According to DFT-r2SCAN, Ti$_4$CO (I4$_1$md, tetragonal) has an Eliashberg coupling constant λ of 0.26, a relative contribution of the three lowest phonon branches to λ of 13 %, a superconducting transition temperature of 0.00 K, an anisotropic superconducting transition temperature of 0.00 K, a renormalized Sommerfeld coefficient γ$_0$(1 + λ$_{ep}$) of 6.7 mJ/(K² mol of formula units) and a density of states at the Fermi level for both spins of 0.38 per eV per atom.

At the PBEsol + spin-orbit coupling level, SrMgIr$_2$Si (P4/nmm, tetragonal) shows an Eliashberg coupling constant λ of 0.17, a relative contribution of the three lowest phonon branches to λ of 22 %, a superconducting transition temperature of 0.00 K, an anisotropic superconducting transition temperature of 0.00 K, a renormalized Sommerfeld coefficient γ$_0$(1 + λ$_{ep}$) of 3.7 mJ/(K² mol of formula units) and a density of states at the Fermi level for both spins of 0.27 per eV per atom.

According to DFT-r2SCAN, Ti$_4$ON$_3$ (Pm$\bar{3}$m, cubic) has an Eliashberg coupling constant λ of 1.19, a relative contribution of the three lowest phonon branches to λ of 43 %, a superconducting transition temperature of 23 K, an anisotropic superconducting transition temperature of 24 K, a T$_c$^McMillan of 23 K and an Allen–Dynes T$_c$ of 24 K.

At the DFT-PBEsol level, Co$_5$Ga (C2/m, monoclinic) shows a spin-resolved e-ph coupling parameter λ (minority spin) of 0.65 and a minority-spin transport electron-phonon coupling constant of 0.70.

According to PBEsol + spin-orbit coupling, Ni$_2$HfGa (Fm$\bar{3}$m, cubic) has an Eliashberg coupling constant λ of 0.87, a relative contribution of the three lowest phonon branches to λ of 72 %, a superconducting transition temperature of 4.2 K, an anisotropic superconducting transition temperature of 4.4 K, a T$_c$^McMillan of 4.5 K and an Allen–Dynes T$_c$ of 4.7 K.

At the DFT-r2SCAN level, ScHfB$_4$ (P6/mmm, hexagonal) shows an Eliashberg coupling constant λ of 0.27, a relative contribution of the three lowest phonon branches to λ of 18 %, a superconducting transition temperature of 0.00 K, an anisotropic superconducting transition temperature of 0.00 K, a renormalized Sommerfeld coefficient γ$_0$(1 + λ$_{ep}$) of 3.9 mJ/(K² mol of formula units) and a density of states at the Fermi level for both spins of 0.21 per eV per atom.

At the DFT-PBEsol level, Fe$_4$Zn$_5$ (I4/mmm, tetragonal) shows a spin-resolved e-ph coupling parameter λ (minority spin) of 0.30 and a minority-spin transport electron-phonon coupling constant of 0.29.

According to DFT-r2SCAN, BaAu$_2$ (P6/mmm, hexagonal) has an Eliashberg coupling constant λ of 0.29, a relative contribution of the three lowest phonon branches to λ of 67 %, a superconducting transition temperature of 0.00 K, an anisotropic superconducting transition temperature of 0.00 K, a renormalized Sommerfeld coefficient γ$_0$(1 + λ$_{ep}$) of 2.4 mJ/(K² mol of formula units) and a density of states at the Fermi level for both spins of 0.27 per eV per atom.

According to DFT-r2SCAN, Re$_3$As$_7$ (Im$\bar{3}$m, cubic) has an Eliashberg coupling constant λ of 1.31, a relative contribution of the three lowest phonon branches to λ of 11 %, a superconducting transition temperature of 17 K, an anisotropic superconducting transition temperature of 17 K, a T$_c$^McMillan of 16 K and an Allen–Dynes T$_c$ of 17 K.

According to DFT-r2SCAN, antiperovskite Ni$_3$InN has an Eliashberg coupling constant λ of 0.25, a relative contribution of the three lowest phonon branches to λ of 27 %, a superconducting transition temperature of 0.00 K, an anisotropic superconducting transition temperature of 0.00 K, a renormalized Sommerfeld coefficient γ$_0$(1 + λ$_{ep}$) of 4.3 mJ/(K² mol of formula units) and a density of states at the Fermi level for both spins of 0.29 per eV per atom.

According to DFT-r2SCAN, L12 lanthanum tristannide has an Eliashberg coupling constant λ of 1.11, a relative contribution of the three lowest phonon branches to λ of 42 %, a superconducting transition temperature of 6.4 K, an anisotropic superconducting transition temperature of 6.5 K, a T$_c$^McMillan of 6.4 K and an Allen–Dynes T$_c$ of 6.8 K. In the lab, it shows an electron–phonon coupling constant of 0.8 (by McMillan's formula, experimental value quoted from Toxen et al.) and a superconducting temperature of 6.55 K (AuCu3 type).

At the DFT-r2SCAN level, PrMg (Pm-3m) shows an Eliashberg coupling constant λ of 0.55, a relative contribution of the three lowest phonon branches to λ of 73 %, a T$_c$ (superconducting, no 4f moments) of 1.1 K, a SC transition temperature including gap anisotropy in the absence of 4f moments of 1.3 K, a critical temperature T$_c$ from McMillan's formula with 4f magnetism ignored of 1.3 K and a critical temperature T$_c$ from the Allen–Dynes formula with the 4f electrons treated as nonmagnetic of 1.3 K.

At the PBEsol + spin-orbit coupling level, rock-salt thorium monoarsenide shows an Eliashberg coupling constant λ of 0.31, a relative contribution of the three lowest phonon branches to λ of 70 %, a superconducting transition temperature of 0.00 K, an anisotropic superconducting transition temperature of 0.00 K, a renormalized Sommerfeld coefficient γ$_0$(1 + λ$_{ep}$) of 4.4 mJ/(K² mol of formula units) and a density of states at the Fermi level for both spins of 0.71 per eV per atom.

At the PBEsol + spin-orbit coupling level, PtSi (Cmcm) shows an Eliashberg coupling constant λ of 0.20, a relative contribution of the three lowest phonon branches to λ of 61 %, a superconducting transition temperature of 0.00 K, an anisotropic superconducting transition temperature of 0.00 K, a renormalized Sommerfeld coefficient γ$_0$(1 + λ$_{ep}$) of 1.0 mJ/(K² mol of formula units) and a density of states at the Fermi level for both spins of 0.18 per eV per atom. In experiments on PtSi (B31, Pnma), the superconducting temperature is 0.88 K.

According to DFT-PBEsol, NiCu (P4/nmm, tetragonal) has a spin-resolved e-ph coupling parameter λ (minority spin) of 0.36 and a minority-spin transport electron-phonon coupling constant of 0.44.

At the PBEsol + spin-orbit coupling level, La$_3$Ta$_2$N$_6$ (I4/mmm, tetragonal) shows an Eliashberg coupling constant λ of 0.78, a relative contribution of the three lowest phonon branches to λ of 23 %, a superconducting transition temperature of 6.9 K, an anisotropic superconducting transition temperature of 7.2 K, a T$_c$^McMillan of 7.7 K and an Allen–Dynes T$_c$ of 8.1 K.